Calculated properties

| formula | space group | case | functional | remark | result | observed |
|---|---|---|---|---|---|---|
| inverse spinel FeGa2O4 | Imma, #74 | - | HSE06 | - | computed band gap 1.2 eV | - |
| Ag2CdSiSeS3 | Cm, #8 | - | HSE06+D3 | - | net magnetic moment 0.0 μB per atom | - |
| ZnZr8N4 | I4/m, #87 | - | r²SCAN | - | spread of the superconducting gap over the Fermi surface in r2SCAN, with any correction for spin-orbit coupling 36 %; London penetration depth without defects in r2SCAN, with any correction for spin-orbit coupling 101 nm; coherence length without defects in r2SCAN, with any correction for spin-orbit coupling 91 nm; product of λ and the phonons' mean square energy in r2SCAN, with any correction for spin-orbit coupling 546 meV²; logarithmic mean energy of the phonons that couple 23.1 meV | - |
| ZnIn2GeN4 | Pmn21, #31 | temperature: 600, bands: hse06, carriers: electrons, doping: 19 | derived from AMSET without the carriers' screening of phonons (r2SCAN's bands fitted to HSE06's, with spin-orbit coupling), and from the phonons' Boltzmann equation (r2SCAN) | - | peak figure of merit with electrons at 600 K for the lattice scaled from 300 K 0.0157 | - |
| MgCuSb | Pnma, #62 | (013) facet | r²SCAN | - | surface energy 0.6 J/m² | - |
| PdP4 | P21/c, #14 | - | r²SCAN | - | shear modulus 38 GPa; Young's modulus 100 GPa | - |
| Cs4Re6S13 | C2/c | - | r2SCAN+rVV10 | - | shear modulus 13 GPa; Young's modulus 36 GPa | - |
| AcBi | Fm-3m | temperature: 300, mass of: Bi, mass: 74.9 | Boltzmann equation in r2SCAN, with Bi's mass set to 74.9 | without scattering by electrons; metallic, and in good metals electrons carry most of the heat; the lattice part leaves out scattering by electrons, so may be too high | mean lattice thermal conductivity at 300 K by the Boltzmann equation in r2SCAN, with one element's mass changed 9.03 W/(m K); lattice thermal conductivity in its best direction at 300 K by the Boltzmann equation in r2SCAN, with one element's mass changed 9.03 W/(m K); lattice thermal conductivity in its worst direction at 300 K by the Boltzmann equation in r2SCAN, with one element's mass changed 9.03 W/(m K); mean lattice thermal conductivity with one isotope of each element at 300 K by the Boltzmann equation in r2SCAN, with one element's mass changed 9.03 W/(m K); lattice thermal conductivity along a at 300 K by the Boltzmann equation in r2SCAN, with one element's mass changed 9.03 W/(m K); lattice thermal conductivity along b at 300 K by the Boltzmann equation in r2SCAN, with one element's mass changed 9.03 W/(m K) | - |
| wurtzite TlAs | - | - | r²SCAN | - | net magnetic moment 0.0 μB per atom | - |
| Zr5BN4 | I4/m, #87 | - | r²SCAN | - | formation energy -1.7 eV per atom | - |
| InAs | - | - | HSEsol | without LO-TO splitting | highest zone-center phonon frequency 220 cm⁻¹ | highest zone-centre phonon = 216.3 cm⁻¹ (Raman line scan) |
| AgHg2AlTe4 | I-4 | - | a fit to the RPA's screening (on r2SCAN's bands) | - | inverse range of the screening 1.13 Å⁻¹ | - |